yttrium tantalum oxide YTaO₄ (Cmc2₁, no. 36)
functional: OFR2
remark: doubtful: it includes the strain energy of another functional's geometry
formation energy: -3.29 eV per atom
experimental value: YTaO4 (M' monoclinic, P2/c): formation enthalpy = -2067 kJ/mol (powder, 298 K, oxide melt solution calorimetry with literature oxide enthalpies)

calcium copper phosphide CaCuP (P6₃/mmc, no. 194)
functional: r²SCAN
formation energy: -1.00 eV per atom